Calculated properties

Q: What does GGA-PBEsol give for trigonal Li3Pd2Pt [No. 164]?
A: The resistivity ρ at 300 K is 4.1 μΩ-cm.

Task: estimate the r²SCAN result for monoclinic Sr3O(O2)2 [No. 12].
Answer: theoretical electronic band gap 3.81 eV

Q: What does r²SCAN give for NaAgF2 [R-3m]?
A: The electron Fröhlich coupling constant α is 2.82, the Fröhlich polaron binding energy for electrons is 102.0 meV, the mode-averaged longitudinal polar-optical phonon energy is 36 meV, the clamped-ion dielectric constant ε_∞ for polaron modeling is 3.00 and the static dielectric constant used in the polaron calculation is 5.0.

Task: estimate the r2SCAN+rVV10 result for orthorhombic silver indium telluride [No. 26].
Answer: enthalpy of formation -0.32 eV atom⁻¹
As measured, AgInTe2 (I-42d) has a formation enthalpy of -115 kJ/mol (at 298 K, by electromotive force measurements).

Task: estimate the r²SCAN result for trigonal LuCuTeSe [No. 156].
Answer: low-frequency dielectric constant 16.7

Q: What does r2SCAN+rVV10 give for tetragonal Sb2As2O3Cl6 [No. 81]?
A: The atomic volume is 27.1 A^3/atom.

Q: What does r²SCAN give for tetragonal cesium metaarsenite [No. 81]?
A: The magnetic moment per atom is 0.00 μB/atom.

Task: estimate the r2SCAN+rVV10 result for Th2ReTcAl2 [Cm].
Answer: magnetic moment per atom 0.00 μB/atom

Task: estimate the r2SCAN, Reuss's bound at 300 K result for MnFeCoSi [F-43m].
Answer: r2SCAN Reuss-averaged bulk modulus at 300 K 225.2 GPa

Q: What does r2SCAN+rVV10 give for rhombohedral AgMgInI6 [No. 146]?
A: The enthalpy of formation is -0.74 eV atom⁻¹.

Q: What does r2SCAN+rVV10 give for rock-salt thorium monoarsenide?
A: The enthalpy of formation is -1.60 eV atom⁻¹.

Q: What does r2SCAN, of the electrons alone, at long wavelengths give for double perovskite Ca2LuSbO6?
A: The refractive index is 1.940 and the optical anisotropy Δn is 0.017.

Task: estimate the r²SCAN result for monoclinic SrAcPt2P2 [No. 4].
Answer: transport spin polarisation P_t (negative for minority spin) 0.0 %, minimum plasma frequency over all directions 2.07 eV, highest Drude plasma frequency along any direction 2.68 eV, bulk resistivity times mean free path, ρ_0λ 27.0 10⁻¹⁶ Ω m², best-axis ρλ product 23.4 10⁻¹⁶ Ω m² and resistivity scaling figure of merit ρ_0 × λ (worst axis) 36.1 10⁻¹⁶ Ω m²

Q: What does r²SCAN give for monoclinic NaNbSi2O7·3H2O [No. 9]?
A: The atomic volume is 9.7 A^3/atom.

Q: What does PBEsol, with HSE06's band energies give for trigonal NaLi2H3 [No. 164] (carriers: holes)?
A: The HSE06 valence-band density-of-states mass is 9.01 mₑ.

Task: estimate the r2SCAN+rVV10 result for double perovskite Cs2NaScF6.
Answer: enthalpy of formation -3.64 eV atom⁻¹